Computed values

MgZn2Te3 [Cmc2_1]; r²SCAN (remark: without LO-TO splitting); highest optical phonon frequency at Γ 250 cm⁻¹
NbMo4Si [Amm2], uniaxial strain ε = -1% along [001]; r²SCAN (remark: without LO-TO splitting); highest optical phonon frequency at Γ 304 cm⁻¹
In3Al2As5 [R3m]; r²SCAN (remark: without LO-TO splitting); highest optical phonon frequency at Γ 367 cm⁻¹
PbSnO3 [Cmcm]; HSE06 (remark: without LO-TO splitting); highest optical phonon frequency at Γ 642 cm⁻¹
Ba2AgCuAs2 [P-6m2]; r²SCAN (remark: without LO-TO splitting); highest optical phonon frequency at Γ 184 cm⁻¹
V4AuSnC2 [P-6m2]; PET-OMAD-S (machine-learned potential) (remark: without LO-TO splitting); highest optical phonon frequency at Γ 699 cm⁻¹
NaBa4CuC2O10 [I-42m], under an applied pressure of 12 GPa; r²SCAN (remark: without LO-TO splitting); highest optical phonon frequency at Γ 1495 cm⁻¹
PdInSn [F-43m]; PET-OMAD-S (machine-learned potential) (remark: without LO-TO splitting); highest optical phonon frequency at Γ 148 cm⁻¹
Sn3Si4C3 [R3m], biaxially strained by +1% in the (0001) plane; PBEsol (remark: without LO-TO splitting); highest optical phonon frequency at Γ 834 cm⁻¹
CaIrRuSn2 [I-4m2]; LDA (remark: without LO-TO splitting); highest optical phonon frequency at Γ 249 cm⁻¹
CrB-type tungsten monoboride, uniaxial strain ε = +1.2% along [010]; HISS (remark: without LO-TO splitting); highest optical phonon frequency at Γ 697 cm⁻¹
SnHfO3 [R3m]; LDA (remark: without LO-TO splitting); highest optical phonon frequency at Γ 616 cm⁻¹
AgCuHgSnSe4 [I-4]; PBEsol (remark: without LO-TO splitting); highest optical phonon frequency at Γ 220 cm⁻¹
CaMgSbI [R-3m]; LDA (remark: without LO-TO splitting); highest optical phonon frequency at Γ 262 cm⁻¹
CaAg3Ga [I4mm], same cell size and shape as BaAg3Ga; PBEsol (remark: without LO-TO splitting); highest optical phonon frequency at Γ 165 cm⁻¹
LaCuO3 [R-3c]; SevenNet-l3i5 (machine-learned potential) (remark: without LO-TO splitting); highest optical phonon frequency at Γ 506 cm⁻¹
Zr2AuAg [I4/mmm]; PBEsol (remark: without LO-TO splitting); highest optical phonon frequency at Γ 212 cm⁻¹
layered LiMoO2 [R-3m], under an applied pressure of 2 GPa; PBEsol (remark: without LO-TO splitting); highest optical phonon frequency at Γ 660 cm⁻¹
calcium difluoride [Fm-3m], uniaxial strain ε = +2% along [110]; r2SCAN+D4 (remark: without LO-TO splitting); highest optical phonon frequency at Γ 333 cm⁻¹ [observed: unstrained CaF2 (fluorite, Fm-3m): highest zone-centre phonon = 323 cm⁻¹ (single crystal, 300 K, Raman spectroscopy)]
cobalt(II) pyroarsenate [C2/m], under an applied pressure of 15 GPa; PBEsol0 (remark: without LO-TO splitting); highest optical phonon frequency at Γ 1123 cm⁻¹
BaCuGaSn2 [I4mm]; PBEsol (remark: without LO-TO splitting); highest optical phonon frequency at Γ 200 cm⁻¹
Co3Si [P6_3/mmc], uniaxial strain ε = +1.2% along [0001]; r²SCAN (remark: without LO-TO splitting); highest optical phonon frequency at Γ 360 cm⁻¹
NiAs-type aluminium arsenide, biaxially strained by -1.2% in the (0001) plane; r²SCAN (remark: without LO-TO splitting); highest optical phonon frequency at Γ 401 cm⁻¹ [observed: unstrained AlAs (zinc blende, F-43m): highest zone-centre phonon = 363 cm⁻¹ (Raman)]
Au3VSe4 [P-43m], biaxially strained by -0.75% in the (110) plane; PBEsol (remark: without LO-TO splitting); highest optical phonon frequency at Γ 284 cm⁻¹